Computed values

Calculations on Sr3Nd4O9 (Cc, monoclinic) with HSE06 hybrid DFT yield a ΔHf of -3.14 eV atom⁻¹. Calculations on the (10-11) surface of Hf2Te3 (R-3) with r2SCAN+rVV10 yield a surface energy σ of 0.77 J/m^2. Calculations on NdGaTe2 (101) (Cmcm, orthorhombic) with r2SCAN+rVV10 yield a surface energy σ of 0.63 J/m^2. With HSE06 hybrid DFT, we obtain for CaLa4Si3O13 (P6_3, hexagonal) a computed direct band gap of 6.49 eV and a computed fundamental gap including spin–orbit effects of 6.49 eV. With r2SCAN meta-GGA, we obtain for ZrCuSi (013) (Pnma, orthorhombic) a surface energy σ of 2.03 J/m^2. With r2SCAN+D4, we obtain for AsSe2 (C2, monoclinic) a volumetric mass density of 4.78 g/cm³ and a decomposition energy (negative if stable) of 15 meV/atom. Calculations on LiSbS2 (R-3) with r2SCAN+rVV10 yield a magnetization M of 0.00 Bohr magnetons per atom. Calculations on LiGaSnSe4 (100) (I-4, tetragonal) with r2SCAN+rVV10 yield a surface energy σ of 0.61 J/m^2. With HSE06 hybrid DFT, we obtain for La2Ti2O7 (Cmc21) a computed direct band gap of 4.61 eV and a computed fundamental gap including spin–orbit effects of 4.43 eV. Experiment gives La2Ti2O7 (P21) an optical gap of 4.0 eV. With HSE06+D3, we obtain for In2BiAs (I-42d) a magnetization M of 0.00 Bohr magnetons per atom. Calculations on C49 HfGe2 (010) with r2SCAN meta-GGA yield a work function of 4.29 eV. Calculations on Lu8Y7SbO24 (10-10) (P-3m1, trigonal) with r2SCAN meta-GGA yield a surface energy σ of 1.12 J/m^2. With r2SCAN meta-GGA, we obtain for Tb2Pt9Ge3 (201) (C2/c, monoclinic) a surface energy σ of 1.55 J/m^2. Calculations on a neutral Tl vacancy in Ho5Tl4 (P63/mcm) (Tl-rich) with r2SCAN meta-GGA yield a defect formation enthalpy ΔHf of 0.71 eV. With HSE06 hybrid DFT, we obtain for CrTaO4 (I4_1md, tetragonal) a computed direct band gap of 3.78 eV. Measurements on CrTaO4 (alloy, P42/mnm) find a band gap of 2.82 eV (UV-vis diffuse reflectance). With G0W0 with spin-orbit coupling, we obtain for chalcopyrite LiGaTe2 a computed band gap of 2.70 eV. Experiment gives it a band gap of 2.31 eV (chalcopyrite).